Computed values

Task: estimate the DFT (r2SCAN) result for zinc-blende GaSb [F-43m] (+2.4% biaxial strain in the (111) plane, other dimensions held).
Answer: mean distance to the nearest neighbour 2.677 Å, shortest distance from Sb to its first shell of neighbours 2.677 Å and longest distance from Sb to its first shell of neighbours 2.705 Å

When Ta (P-421m) is measured, the volume is 18.34 Å³/atom (diffraction).
Task: estimate the hybrid DFT (HSE06) result for A15 tantalum.
Answer: volume 18.5 Å³ per atom

Task: estimate the PET-MAD-S 1.6 (machine-learned potential) result for orthorhombic Ir2PtCu2Al3 [Cmm2, no. 35].
Answer: lowest optical phonon at the zone centre (negative if imaginary) 49.81 cm⁻¹

Task: estimate the r2SCAN+SOC result for Ti6SiSn2 [P-62m].
Answer: volume 17.9 Å³ per atom

Task: estimate the TASK result for trigonal YSbO2S [P3m1, no. 156].
Answer: hole mass (harmonic mean over directions) 0.609 m_e

Q: What does r2SCAN+SOC give for trigonal TiV2Si2C5 [P3m1, no. 156] (on the lattice of TiNb2Si2C5)?
A: The density of states within about 0.2 eV of the Fermi level is 0.486 states/eV per atom.

Task: estimate the DFT (LDA) result for Pb3Si5 [Cm].
Answer: elastic Debye temperature 282.4 K

Q: What does DFT-PBEsol give for trigonal YTi2Al9 [P-3m1, no. 164]?
A: The energy of formation is -0.38 eV per atom.

Task: estimate the PET-OMat-S (machine-learned potential) result for orthorhombic W3ZnCd2Al6 [Fmmm, no. 69].
Answer: energy of formation 0.09 eV per atom

When RhGa (Pm-3m) is measured, the volume is 13.55 Å³/atom (diffraction).
Task: estimate the DFT (r2SCAN) result for CsCl-type RhGa.
Answer: volume 13.5 Å³ per atom

Q: What does PET-OMat-S (machine-learned potential) give for Pd5Sn [C2/m] (+1.5% biaxial strain in the (010) plane)?
A: The energy relative to the unstrained cell is 2.685 meV/atom and the mean in-plane stress, positive in tension is 1.731 GPa.

Task: estimate the MACE-MPA-0 (machine-learned potential) result for MgCdZn2S4 [Cm].
Answer: energy of formation -0.91 eV per atom

Q: What does hybrid DFT (HSE06) give for tetragonal Zr3C2N [I4/mmm, no. 139]?
A: The bulk modulus is 251 GPa.

Task: estimate the AM05 result for monoclinic SrAg2AlGe [C2, no. 5].
Answer: density of states within about 0.4 eV of the Fermi level 0.377 states/eV per atom

Q: What does hybrid DFT (HSE06) give for rhombohedral ordered Cd0.75Hg0.25Se [R3m, no. 160]?
A: The calculated band gap is 0.87 eV.

Task: estimate the rMS-RPBEl result for tetragonal Sc5Co4Ni [P4/mmm, no. 123] (+1.6% uniaxial strain along [100]).
Answer: net moment 0.14 μB per atom

Q: What does hybrid DFT (HSE06) give for tetragonal lithium strontium orthosilicate (Li2SrSiO4) [I-42m, no. 121]?
A: The lattice constant a is 5.161 Å, the lattice constant c is 6.701 Å, the density is 3.601 g/cm³ and the mean distance to the nearest neighbour is 1.844 Å.

Q: What does DFT (r2SCAN) give for tetragonal TlAlPAs [P-4m2, no. 115]?
A: The lattice constant a is 4.125 Å, the lattice constant c is 11.74 Å, the density is 5.605 g/cm³ and the mean distance to the nearest neighbour is 2.480 Å.

Task: estimate the DFT (LDA) result for tetragonal VIr2Rh [P4/mmm, no. 123] (-1% biaxial strain in the (110) plane).
Answer: volume 13.1 Å³ per atom

In the lab, SnSe (Fm-3m) at ambient pressure shows a volume of 27.27 Å³/atom (diffraction).
Q: What does rVV10 give for orthorhombic tin selenide (SnSe) [Fmm2, no. 42] (at 1 GPa)?
A: The volume is 29.0 Å³ per atom.

Q: What does DFT (r2SCAN) give for orthorhombic PbCd3Se2Te2 [Amm2, no. 38]?
A: The energy of formation is -0.58 eV per atom.

Task: estimate the PET-OMat-S (machine-learned potential) result for Cr7Ge [Pm-3].
Answer: longitudinal speed of sound in a polycrystal 6.810 km/s, transverse speed of sound in a polycrystal 3.654 km/s and elastic Debye temperature 533.0 K

Q: What does PET-OMAD-S (machine-learned potential) give for monoclinic yttrium monosilicide (YSi) [P21/m, no. 11]?
A: The volume is 21.0 Å³ per atom.

Q: What does DFT-PBEsol give for hexagonal Sr2AgAu3Al6 [P-6m2, no. 187]?
A: The volume is 19.6 Å³ per atom.